Computed values

[r²SCAN+D3(BJ)] B1 Ga3 P4 in P-43m: calculated band gap = 1.4 eV
[RPBE] Al5 Ti2 W1 in P4/mmm: density of states within about 0.2 eV of the Fermi energy = 0.556 states/eV per atom
[r²SCAN] ceria (ceric oxide) in Fm-3m: volume per atom = 13 Å^3/atom; vs experiment: volume = 13.19 Å³/atom (295 K, diffraction)
[GGA-PBEsol] hexagonal titanium diboride: B0 = 266 GPa; vs experiment: bulk modulus = 250 GPa (single crystal, 300 K, rectangular parallelepiped resonance)
[GGA-PBE] delafossite AgInO2 in R-3m (remark: doubtful: the gap is so narrow that the bands may be inverted): effective mass of electrons = 0.27 mₑ
[GGA-PBEsol] Ti2RuMo in P4/mmm: ΔHf = -0.4 eV/atom
[AM05] antifluorite dirubidium selenide: hole conductivity effective mass (directional harmonic mean) = 5.128 mₑ
[PBE0@PBE] Ca2 O1 S1 in P4/mmm: calculated band gap = 4.6 eV
[SCAN] AlB2-type zirconium boride: calculated band gap = 0.0 eV
[r²SCAN+SOC] Cu1 Ga2 Ir1 in P4/mmm: volume per atom = 14 Å^3/atom
[GGA-PBEsol] Cd2SSe in P3m1: B0 = 56 GPa
[GLLB-SC] cubic zinc monosulfide, -0.5% uniaxial strain along [111]: calculated band gap = 3.7 eV; vs experiment: unstrained ZnS (zincblende, F-43m): band gap = 3.54 eV (300 K, direct)
[r²SCAN] Ag1 Cd1 in Pm-3m, +1.2% uniaxial strain along [111]: volume per atom = 19 Å^3/atom; vs experiment: unstrained Ag1 Cd1 (Pm-3m): volume = 18.46 Å³/atom (diffraction)
[vdW-DF-cx] Se1 Te3 Zn4 in P-43m: B0 = 56 GPa
[PET-OMat-S (machine-learned potential)] TiSiO4 in I-4m2: volume per atom = 10 Å^3/atom
[GGA-PBEsol] rhombohedral yttrium oxide fluoride in R-3m: B0 = 144 GPa
[RPBE] sphalerite-type cadmium(II) selenide, +1% biaxial strain in the (001) plane, other dimensions held: effective mass of electrons = 0.06 mₑ; vs experiment: CdSe (F-43m): electron mass = 0.119 m_e (film, doped, 10.5 nm, 4.2 K, cyclotron resonance)
[GGA-PBEsol] Al2 Ru1 Ti1 in F-43m: calculated direct gap Eg,dir = 0.491 eV
[r²SCAN] face-centered tetragonal indium metal: density of states within about 0.2 eV of the Fermi energy = 0.424 states/eV per atom, Fermi velocity averaged over the Fermi surface = 15.78 10⁵ m/s, intraband plasma frequency ωp (isotropic average) = 10.85 eV, in-plane Drude plasma frequency = 11.06 eV, bare c-axis plasma frequency ωp,c = 10.42 eV, ρ × λ (directional average) = 7.049 10⁻¹⁶ Ω m²; vs experiment: plasma energy = 10.9 eV (unrestricted Drude plus two-Lorentz fit)
[r²SCAN] AlB2-type molybdenum diboride: wavenumber of the lowest-lying optical phonon at the Brillouin zone centre (negative if imaginary) = 285.4 cm^-1
[EAM (force field)] TiMo2 in P-3m1: isotropic shear modulus μ (Hill approximation) = 85.45 GPa, Hill Young's modulus EH = 220.9 GPa, C11 = 303.6 GPa, C12 = 116.6 GPa, C13 = 109.7 GPa, C33 = 317.2 GPa
[PET-OMAD-S (machine-learned potential)] In1 N4 Zr3 in Pm-3m: volume per atom = 12 Å^3/atom
[GGA-PBEsol] GaAlSb2 in P-4m2: ρ = 4.874 g cm⁻³, average distance from each atom to its closest neighbor = 2.657 angstrom, unit cell dimension a = 4.346 angstrom, c-axis lattice parameter = 6.138 angstrom, mean bond length between the Sb site and its 4 nearest neighbours = 2.660 angstrom
[GGA-PBEsol] Al1 N2 Sc1 in R-3m: ΔHf = -1.7 eV/atom